DFT results

compound & symmetry & system & theory & remark & result & observed \\
\hline
Al2InP2Sb & P3m1 & - & DFT-LDA & - & calculated band-gap energy 0.00 eV & - \\
BaKSb & P4/nmm & - & WC & doubtful & directional harmonic mean hole mass ⟨1/mh*⟩⁻¹ 1.033 m₀ & - \\
Mo5Ta & P-1 & - & GGA-PBEsol & - & volume per atom 15.7 Å³ per atom & - \\
Co2RhAl & P4/mmm & - & PET-OMat-S (machine-learned potential) & - & lowest ω_opt(Γ) (< 0 if imaginary) 112.9 1/cm & - \\
CdZnMg2Te4 & Pm & - & SevenNet-l3i5 (machine-learned potential) & - & polycrystalline shear wave velocity 1.678 km/s; elastic Debye temperature θD 173.5 K & - \\
zinc-blende calcium oxide & - & - & MS-B86bl & - & volume per atom 18.6 Å³ per atom & CaO (Fm-3m): volume = 13.97 Å³/atom (293 K, diffraction) \\
SnZrCa2N4 & P2/m & external pressure of 4 GPa & GGA-PBEsol & - & calculated band-gap energy 0.97 eV & - \\
Cs3F2Br & P-3m1 & -3% equibiaxial strain in (10-10) & PBEsol+D3 & - & volume per atom 29.9 Å³ per atom & - \\
ZnTiSc2N & P4/mmm & - & HISS & - & calculated band-gap energy 0.00 eV & - \\
ilmenite-type zinc metastannate & - & +3.6% axial strain in the [0001] direction & r2SCAN+rVV10 & - & volume per atom 11.5 Å³ per atom & - \\
LuLa3S6 & P3m1 & - & PET-OMAD-S+D3(BJ) (machine-learned potential) & doubtful: it relaxed to a cell whose proportions differ from the given one's by over 8% & lowest ω_opt(Γ) (< 0 if imaginary) 43.78 1/cm & - \\
HfZrSnSe6 & P312 & - & r²SCAN & doubtful: it includes the strain energy of another functional's geometry & enthalpy of formation -1.13 eV per atom & - \\
PtPdTi6 & Pm-3 & +1.5% equibiaxial strain in (110) & GGA-PBEsol & without LO-TO splitting & maximum zone-center phonon frequency (no LO-TO splitting) 298 1/cm & - \\
BaMgPd2Zn & I-4m2 & - & r2SCAN+SOC & - & volume per atom 22.0 Å³ per atom & - \\
AlTi3C & Pm-3m & - & SCAN & - & calculated band-gap energy 0.00 eV & - \\
ScGaN2 & R3m & on the lattice of ScAlN2 & GGA-PBEsol & - & ε(0) 11.7 & - \\